* ordered Hf$_{0.5}$Ti$_{0.5}$O$_2$ (No. 30), -2.4% (001) biaxial strain: GGA-PBE atomic volume 11 Å3/atom
* GaHgInTe$_4$ (No. 82): r2SCAN meta-GGA atomic volume 35 Å3/atom
* AsHg$_2$MgP (No. 156): PET-MAD-S 1.6 (machine-learned potential) atomic volume 22 Å3/atom
* wurtzite CdS (No. 186), at 1 GPa: Stillinger-Weber (force field) atomic volume 24 Å3/atom [experimental value: CdS (P63mc) at ambient pressure: volume 25.12 Å³/atom (diffraction)]
* NbO$_3$Pb (No. 221): SevenNet-l3i5 (machine-learned potential) atomic volume 14 Å3/atom
* ordered SnS$_{1.5}$Se$_{0.5}$ (No. 156), at 2 GPa: PBE+D3(BJ) atomic volume 22 Å3/atom
* W3Mo5N8 (P-3m1), -1% biaxial strain in the (0001) plane: PET-OMAD-S (machine-learned potential) atomic volume 10 Å3/atom
* MgZn7O8 (Pm), -1% uniaxial strain along [001]: rigid-ion Morse (force field) atomic volume 12 Å3/atom
* LiSbTe$_2$ (No. 166): GGA-PBE atomic volume 29 Å3/atom
* BaAl2PbO6 (R32): MACE-MPA-0 (machine-learned potential) atomic volume 12 Å3/atom
* CGe$_3$SnTa$_3$ (No. 8): GGA-PBE atomic volume 16 Å3/atom
* O$_2$Sn (No. 154): GGA-PBEsol atomic volume 17 Å3/atom [experimental value: O2Sn (P42/mnm): volume 11.92 Å³/atom (diffraction)]
* ordered MoS$_{1.25}$Se$_{0.75}$ (No. 156), +2% (0001) biaxial strain: GFN1-xTB (tight binding) (remark: doubtful: it relaxed to a cell whose proportions differ from the given one's by over 8%) atomic volume 19 Å3/atom
* La$_3$O$_6$V (No. 36): PBE+U atomic volume 16 Å3/atom
* Ge$_3$Ta$_5$ (No. 140), +0.5% (001) biaxial strain: r2SCAN meta-GGA atomic volume 17 Å3/atom
* ordered Si$_{0.5}$Ge$_{0.5}$ (No. 194): PET-OMat-S (machine-learned potential) atomic volume 18 Å3/atom
* SSiZr (No. 129), +2.4% (001) biaxial strain: GGA-PBEsol atomic volume 17 Å3/atom [experimental value: unstrained SSiZr (P4/nmm): volume 16.86 Å³/atom (diffraction)]
* CoNiSi$_2$ (No. 31), -1.5% (100) biaxial strain: GFN1-xTB (tight binding) atomic volume 13 Å3/atom
* CuGa$_5$Se$_8$ (No. 111): DFT-LDA atomic volume 23 Å3/atom
* HfKLaNbO$_6$ (No. 216): PET-MAD-S 1.6 (machine-learned potential) atomic volume 13 Å3/atom
* Mn$_4$MoTa (No. 194): GGA-PBE atomic volume 13 Å3/atom
* Ge$_2$Sc$_2$Te$_5$ (No. 164), +4.5% (0001) biaxial strain: rev-vdW-DF2 atomic volume 30 Å3/atom
* SbScSe$_2$Te (No. 160): r2SCAN+rVV10 atomic volume 27 Å3/atom
* ordered Hf$_{0.75}$Zr$_{0.25}$O$_2$ (No. 215): DFT-LDA atomic volume 11 Å3/atom
* ordered In$_{0.5}$Ga$_{0.5}$Se (No. 160), at 4 GPa: DFT-LDA atomic volume 23 Å3/atom
* Lu2InGaO6 (P-6m2): GGA-PBE atomic volume 13 Å3/atom
* SnGe2SiO8 (Imm2), at 4 GPa: DFT-LDA atomic volume 9 Å3/atom
* ordered Ta$_{0.5}$Nb$_{0.5}$O$_2$ (No. 65): PET-OMat-S (machine-learned potential) atomic volume 12 Å3/atom
* ordered Ta$_{0.5}$Nb$_{0.5}$P (No. 187): optB88-vdW atomic volume 16 Å3/atom
* AsFHg$_2$ (No. 160), at 4 GPa: GGA-PBE atomic volume 20 Å3/atom
* ordered Hf$_{0.25}$Zr$_{0.75}$Si (No. 6): PET-OMat-S (machine-learned potential) atomic volume 18 Å3/atom
* ordered Si$_{0.5}$Sn$_{0.5}$ (No. 8): r2SCAN meta-GGA atomic volume 27 Å3/atom